Within PET-MAD-S 1.6 (machine-learned potential), an Y(La) center (next to 4 Pd and 8 Si) in La2PdSi3 (Fmmm) (1-in-8 replacement) is found to have a ΔE_sub of 0.11 eV.

Within EV93, the (11-20) Y2SnC surface (P63/mmc) (3.6 Å thick layer) (remark: doubtful) is found to have a work function Φ of 2.19 eV.

The (110) surface of RbAlS2 (Ama2) (7.8 Å film) was studied in hybrid DFT (HSE06), where its surface energy equals 0.55 J/m2.

Within DFT (PBEsol), MnZnCr4S8 (I-4m2) is found to have a largest single-site spin moment (m_max) of 3.729 μB.

The (11-20) surface of CoPt2Pd (R-3m) (6.8 Å film) was studied in DFT (r2SCAN), where its N(E) within ~0.2 eV of E_F equals 0.892 states/eV per atom, its spin polarization ratio near the Fermi energy equals -37.87 % and its largest single-site spin moment (m_max) equals 2.248 μB.

A V(Sc)^{0} center (next to 12 Co, 3 Sc and 1 Zr) in Sc3ZrCo8 (R3m) (36-atom cell, chemical potentials of the pure elements) was studied in DFT (r2SCAN), where its formation energy equals -2.13 eV.

Within r2SCAN+SOC, the (100) Mg2IrSi2 surface (P4/mbm) (12.4 Å thick layer) is found to have a N(E) within ~0.2 eV of E_F of 0.396 states/eV per atom.

Within HISS, BaBi2O4 (R-3m) is found to have a calculated smallest direct gap of 4.124 eV and a hole effective mass (harmonic mean over directions) of 0.956 mₑ.

Within hybrid DFT (HSE06), CsCl-type FeAl is found to have a N(E) within ~0.4 eV of E_F of 0.757 states/eV per atom, a spin polarization ratio near the Fermi energy of -83.55 % and a largest single-site spin moment (m_max) of 0.993 μB. Measurements on it find an ordered moment of 0 μB (for Fe).

Within DFT (PBEsol), an Ir(Co) center (next to 4 Sc and 4 Zr) in Sc2ZrCo3 (P-3m1) (1-in-18 replacement) is found to have a unit cell dimension a of 4.404 Å, a unit-cell edge length c of 10.78 Å, an avg. dopant–NN distance (8 neighbors) of 2.745 Å and a change in cell volume per atom of 0.892 %.

Within vdW-DF3-opt2, the (10-10) Zr6VGa2 surface (P-62m) (19.6 Å thick layer) is found to have a work function Φ of 3.83 eV.

the (010) GeSiN2O surface (Cc) (8.5 Å thick layer) was studied in hybrid DFT (HSE06), where its electron affinity χ equals 3.55 eV.